Calculated properties

Compound, Symmetry, Case, Functional, Volume [Å³ per atom], observed
TaNbW4, Cmmm, 1 + 1 superlattice, GGA-PBEsol, 16, -
tetragonal Cu3Se2, P4mm, -, GGA-PBEsol, 16, Cu3Se2 (P-421m): volume = 17.56 Å³/atom (diffraction)